Calculated properties

BaCdSn₂Se₄ (C2/m, #12), lattice fixed to that of PbCdSn₂Se₄ by DFT (PBEsol) → lowest optical phonon at the zone centre (negative if imaginary) 58.70 cm⁻¹
SrMgAuSiGe (C2221) by optPBE-vdW → volume 21.7 Å³ per atom
Ca₃S₂Se (Immm, #71) by evGW0@r²SCAN → theoretical smallest direct gap 4.790 eV
InGa₅PAs₅ (Pmm2, #25), lattice fixed to that of InGa₅PSb₅ by hybrid DFT (HSE06) → theoretical band gap 0.00 eV
Pd₇In (I4/mmm, #139), ε_[100] = +1%, uniaxial by hybrid DFT (HSE06) → lowest optical phonon at the zone centre (negative if imaginary) 90.07 cm⁻¹
Sc₂SbBi (P6₃/mmc, #194), pressure: 4 GPa by r²SCAN+SOC → density of states within about 0.2 eV of the Fermi level 0.208 states/eV per atom
Ta₂HfSi₆ (C222, #21) by DFT (r2SCAN) → energy of formation -0.47 eV per atom
AgBi₃S₆ (P1̄, #2), ε_[010] = -1.6%, uniaxial by PET-OMat-S (machine-learned potential) → volume 25.3 Å³ per atom
Sr₃STe₂ (I4/mmm, #139) by hybrid DFT (HSE06) → theoretical band gap 2.41 eV
HfGaAl (Imma, #74) by hybrid DFT (HSE06) → energy of formation -0.48 eV per atom
RuAl₂ (Fddd, #70), under biaxial strain of -0.5% in the (100) plane by HSEsol → theoretical band gap 0.63 eV [expt.: unstrained RuAl2 (Fddd): band gap 0.3 eV (polycrystal, 95% dense, Arrhenius fit of resistivity above 500 K)]
RbO (Cmce, #64) by r²SCAN+D3(BJ)-ATM → volume 21.7 Å³ per atom
RbMgCl3 (Pm-3m), +1% biaxial strain in the (110) plane, other dimensions held by hybrid DFT (HSE06) → lowest optical phonon at the zone centre (negative if imaginary) 61.75 cm⁻¹
TiSi2C3 (P3m1), +0.5% biaxial strain in the (10-10) plane by PBEsol+DMFT → largest lasting moment of a d shell in the paramagnet 0.067 μB, largest instantaneous moment of a d shell 1.462 μB
V₅Zn (Cmmm, #65) by hybrid DFT (HSE06) → energy of formation -0.02 eV per atom
RbKPdCl₄ (Pmmm, #47) by DFT (PBEsol) → mean electronic relative permittivity 2.777, long-wavelength refractive index (mean over directions) 1.667
WPtAl (P4/nmm, #129) by DFT (PBEsol) → energy of formation -0.34 eV per atom
Ba₃Ti₂SnO₉ (P3̄m1, #164) by rigid-ion Morse (force field) (remark: without LO-TO splitting) → top optical phonon 757 cm⁻¹
ScZrNi₄Ga₂ (P6̄m2, #187) by hybrid DFT (HSE06) → theoretical band gap 0.00 eV
Ba3Mg3SbAs2H3 (R3) by DFT (r2SCAN) → energy of formation -0.97 eV per atom
YSH (P6̄m2, #187) by PET-OMat-S (machine-learned potential) → volume 15.2 Å³ per atom
HgZn3Se4 (P-43m) by DFT (PBEsol) → lowest optical phonon at the zone centre (negative if imaginary) 37.31 cm⁻¹, birefringence (extraordinary less ordinary index) 0.000
CeAg₂Cd (Fm3̄m, #225), lattice fixed to that of CeAg₂In by DFT (PBEsol) → theoretical band gap 0.00 eV
Ti4Ag3Hg (I4/mmm) by hybrid DFT (HSE06) → energy of formation 0.15 eV per atom